We ran vdW-DF3-opt2 on a free-standing 2D crystal of monoclinic Pb5S2I6 [C2/m] (3 layers thick) and found that its ionization potential (IP) is 6.0 eV. When a (010) film of BeZnS2 (about 12 Å thick ({10-10} on the underlying hexagonal axes)) is calculated with HSEsol, the ionization potential (IP) is 6.7 eV. We ran TASK on a (0 0 1)-oriented orthorhombic Rb2TlBr3 surface [Immm] (t_film = 7.2 Å) and found that its ionization potential (IP) is 5.1 eV. When the (100) surface of Hg3SeTe2 [I-4m2] (6.8 Å film) is calculated with PBEsol+D3, the ionization potential (IP) is 4.9 eV. We ran r2SCAN+rVV10 on a (0 1 0)-oriented orthorhombic BiGaO3 surface [Pmc2_1] (t_film = 5.9 Å) and found that its ionization potential (IP) is 5.4 eV. When the (110) surface of ZnTe (F-43m) is measured, the ionisation energy is 5.76 eV ((110) face). When the (1 1 0) surface of zinc telluride (ZnTe) (t_film = 17.1 Å) is calculated with r2SCAN, the ionization potential (IP) is 5.4 eV. We ran r2SCAN on a (11-20)-oriented hexagonal SrHSBr surface [P6_3mc] (t_film = 9.3 Å) and found that its ionization potential (IP) is 6.3 eV. We ran r2SCAN+rVV10 on a (11-20)-oriented trigonal ordered Hg0.25Zn0.75S surface [P3m1] (t_film = 3.9 Å) and found that its ionization potential (IP) is 6.3 eV. When a (1 1 0)-oriented monoclinic RbHgF2Br surface [P2_1/m] (t_film = 3.9 Å) is calculated with HISS, the ionization potential (IP) is 8.4 eV. When the (0001) surface of rhombohedral tin sesquiselenide (Sn2Se3) [R-3c] (t_film = 13.0 Å) is calculated with r2SCAN+D3(BJ), the ionization potential (IP) is 5.0 eV. When a (1 0 0)-oriented orthorhombic HgZnSeTe surface [Pmn2_1] (t_film = 6.4 Å) is calculated with r2SCAN+SOC, the ionization potential (IP) is 5.4 eV. We ran PBEsol on the (11-20) surface of LiLuSTe [P3m1] (8.2 Å film) and found that its ionization potential (IP) is 5.3 eV. When a (1 0 0)-oriented monoclinic K2CdSbH surface [P2_1/m] (t_film = 21.2 Å) is calculated with PBEsol, the ionization potential (IP) is 2.0 eV. When the (0 1 0) surface of orthorhombic sodium nickel oxide (NaNiO2) [Pmmn] (t_film = 9.0 Å) is calculated with optB88-vdW, the ionization potential (IP) is 4.0 eV. We ran LDA on a (0 1 0)-oriented monoclinic Si5CGe4 surface [Cm] (t_film = 3.7 Å) and found that its ionization potential (IP) is 5.2 eV. When a (1 1 0)-oriented thortveitite-type scandium pyrogermanate surface (t_film = 15.4 Å) is calculated with HSEsol, the ionization potential (IP) is 8.5 eV. When a (11-20)-oriented hexagonal ScSH surface [P-6m2] (t_film = 3.5 Å) is calculated with PBEsol, the ionization potential (IP) is 6.0 eV. We ran PBEsol on a (110)-oriented film of ordered GaP0.5As0.5 (~10 Å thick, outermost As replaced by N) (remark: doubtful: the cells may differ in a second way, such as a distortion that only some of them made, so their differences needn't come from the stated change) and found that its ionization potential (IP) is 4.7 eV. We ran r2SCAN on a (1 0 0)-oriented tetragonal KGdTe4 surface [P4/nbm] (t_film = 10.1 Å) and found that its ionization potential (IP) is 5.0 eV. When the (11-20) surface of rhombohedral rubidium hexafluorobromate (RbBrF6) [R-3m] (t_film = 11.7 Å) is calculated with SCAN, the ionization potential (IP) is 8.4 eV. When a (10-11)-oriented rhombohedral YLuO3 surface [R-3] (t_film = 9.3 Å) is calculated with GAM, the ionization potential (IP) is 4.7 eV. We ran HSE12 on the (110) surface of ZnBr2 [I-42d] (8.2 Å film) and found that its ionization potential (IP) is 8.2 eV. We ran HISS+SOC on a (1 0 0)-oriented tetragonal PbB2Se4 surface [I422] (t_film = 7.4 Å) and found that its ionization potential (IP) is 6.4 eV. We ran PBEsol+D3 on the (1 0 0) surface of orthorhombic germanium dioxide (GeO2) [Pnma] (t_film = 7.2 Å) and found that its ionization potential (IP) is 6.4 eV. When a (1 0 0)-oriented orthorhombic InGaNSb surface [Pmn2_1] (t_film = 5.7 Å) is calculated with LDA, the ionization potential (IP) is 5.2 eV. We ran HSE06 on a neutral H monovacancy in a sheet of H3OBr (35-atom host supercell) (remark: doubtful) and found that its ionization potential (IP) is 8.0 eV. When a free-standing 2D crystal of TeAsCl is calculated with r2SCAN (remark: doubtful), the ionization potential (IP) is 7.1 eV. When the (100) surface of InGaSb2 [Pmn21] (11.1 Å film) is calculated with PBEsol, the ionization potential (IP) is 4.5 eV. When the (100) surface of Si2CSn [Fmm2] (16.5 Å film) is calculated with PBEsol, the ionization potential (IP) is 4.7 eV. We ran MS-B86bl on a (0 1 0)-oriented monoclinic Ba2ThCu2Se5 surface [C2/m] (t_film = 8.4 Å) and found that its ionization potential (IP) is 4.1 eV. We ran r2SCAN+D3(BJ) on a free-standing 2D crystal of triclinic H3CdSI3 [P1] (layer number N = 1) (remark: doubtful) and found that its ionization potential (IP) is 6.1 eV. We ran r2SCAN on a (001) film of Sr2SbBr (about 10 Å thick ({100} on the underlying cubic axes), with Bi for the outermost Sb) and found that its ionization potential (IP) is 4.0 eV.